Computed values

## hexagonal antiperovskite LiBa3N
DFT (PBEsol) results
lattice constant a: 8.129 Å
unit-cell parameter c: 6.782 Å
density ρ: 3.704 g/cc
average nearest-neighbor distance ⟨d_NN⟩: 2.963 Å
Li–neighbour distance averaged over the 12 closest atoms: 4.177 Å
observed: a = 8.182, c = 6.922 Å (powder X-ray diffraction)